compound, case, functional, computed widest gap near the Fermi level [eV], computed gap between filled and empty levels [eV], experiment
bromargyrite (AgBr), "Hg_Ag, 1 in 16", GFN1-xTB (tight binding), 1.686, 0.000, "undoped AgBr (Fm-3m): band gap = 2.5 eV (powder, UV-vis diffuse reflectance)"